Simulation summary

Calculations on Zr2Ga [I4/mcm] with optB86b-vdW yield an a-axis lattice constant of 6.666 angstrom and a unit cell dimension c of 5.411 angstrom. When it is measured, a = 6.708, c = 5.437 Å (diffraction).

Calculations on α-MoSi₂ [I4/mmm] with OFR2 yield an average volume per atom of 13.3 Å³ per atom. Experiment gives MoSi2 (I4/mmm) a volume of 13.42 Å³/atom (diffraction).